Computed values

1. TaWC2 [P4/mmm], +2.4% (001) biaxial strain: DFT (PBE) (remark: doubtful) strain energy Es 30.34 meV per atom
2. NiFe [Fmmm], uniaxial [100] strain of +1%: EAM (force field) volume per atom 11.3 A^3/atom [observed: unstrained NiFe (P4/mmm): volume 11.49 Å³/atom (diffraction)]
3. HgZn4As3 [P4/mmm]: PET-OMAD-S (machine-learned potential) volume per atom 19.6 A^3/atom
4. HfZrSe4 [P4/nbm]: DFT-LDA (remark: doubtful: the gap is so narrow that the bands may be inverted) average electron effective mass 0.52 m_e
5. Mo4IrPt2Ag [Pmm2], +1.5% (001) biaxial strain: DFT-LDA density of states within about 0.2 eV of the Fermi energy 0.733 states/eV per atom, strain energy Es 12.31 meV per atom, avg. in-plane stress (+ = tension) 8.491 GPa
6. TiPSe3, atomically thin sheet: DFT-LDA (remark: doubtful) density of states at the Fermi level 0.696 states/eV per atom, degree of spin polarisation around EF 13.12 %, largest on-site spin moment 0.851 μB
7. LiInHf2O6 [R3]: SevenNet-0 (machine-learned potential) (remark: without LO-TO splitting) top zone-centre optical mode 653 cm-1
8. low cristobalite (SiO2): non-SCC DFTB (tight binding) softest optical mode frequency at q = 0 (negative if unstable) 35.29 cm-1
9. GaSe, atomically thin sheet, -1.5% in-plane uniaxial strain perpendicular to the shortest lattice vector: r2SCAN+D3(BJ)-ATM (remark: without LO-TO splitting) top zone-centre optical mode 313 cm-1
10. Bi2Te3 [R-3m]: HSEsol calculated electronic band gap 0.56 eV [observed: band gap 0.13 eV (298 K)]
11. RbBi2 [Fd-3m]: r2SCAN+rVV10 ΔHf -0.35 eV/atom
12. InGaN2 [R3m], -2.4% biaxial strain in the (0001) plane: DFT (PBE) strain energy Es 15.41 meV per atom, avg. in-plane stress (+ = tension) -7.599 GPa
13. InSb [Immm]: DFT (PBEsol) density of states within about 0.2 eV of the Fermi energy 0.396 states/eV per atom, average vF 12.30 10⁵ m/s
14. Ti3Ir3GeSi2 [P-6], +2% (0001) biaxial strain: PET-OMAD-S (machine-learned potential) (remark: doubtful) strain energy Es 12.72 meV per atom, avg. in-plane stress (+ = tension) 6.110 GPa
15. Pt3PdGeSi3 [Pm], -1.2% uniaxial strain along [010]: DFT (PBE) calculated electronic band gap 0.00 eV
16. WMo3S4Se4 [P3m1], +1% (0001) biaxial strain: PBE+D3(BJ) calculated electronic band gap 0.44 eV
17. TiNbN2 [P-6m2], at p = 4 GPa: PET-OMAD-S (machine-learned potential) softest optical mode frequency at q = 0 (negative if unstable) 206.6 cm-1
18. Ba3SnTi2O9 [P4/mmm], -1% (100) biaxial strain: DFT (PBE) strain energy Es 2.601 meV per atom, avg. in-plane stress (+ = tension) -3.155 GPa
19. Al2S3 [R-3c], +3% (0001) biaxial strain: DFT (PBE) strain along the (0001) plane normal -1.682 %
20. Pb5CdTe6 [C2/m], uniaxial [010] strain of +1.5%: DFT (PBE) unit-cell edge length a 23.67 Å, b lattice parameter 4.665 Å, c lattice constant 7.926 Å, ρ_calc 7.688 g/cc, avg. NN distance rNN 3.197 Å, shortest Cd–neighbor distance in the first coordination shell 3.109 Å
21. ZrReSe4 [P-6m2], +2.4% uniaxial strain along [11-20]: PBE+D3(BJ) unit-cell edge length a 3.475 Å, c lattice constant 12.34 Å, ρ_calc 7.483 g/cc, avg. NN distance rNN 2.596 Å, shortest Se–neighbor distance in the first coordination shell 2.529 Å, first-shell Se bond distance (max.) 2.667 Å
22. Mg7V [I4/mmm], -1.2% biaxial strain in the (110) plane: DFT (PBE) density of states within about 0.4 eV of the Fermi energy 0.521 states/eV per atom, largest on-site spin moment 2.498 μB, strain energy Es 0.829 meV per atom, avg. in-plane stress (+ = tension) -0.507 GPa
23. MoPt2-type WPt2: DFT (PBEsol) (remark: without LO-TO splitting) top zone-centre optical mode 190 cm-1
24. InGa2AlO6 [R3], -1.5% biaxial strain in the (0001) plane: DFT (PBE) average electron effective mass 0.25 m_e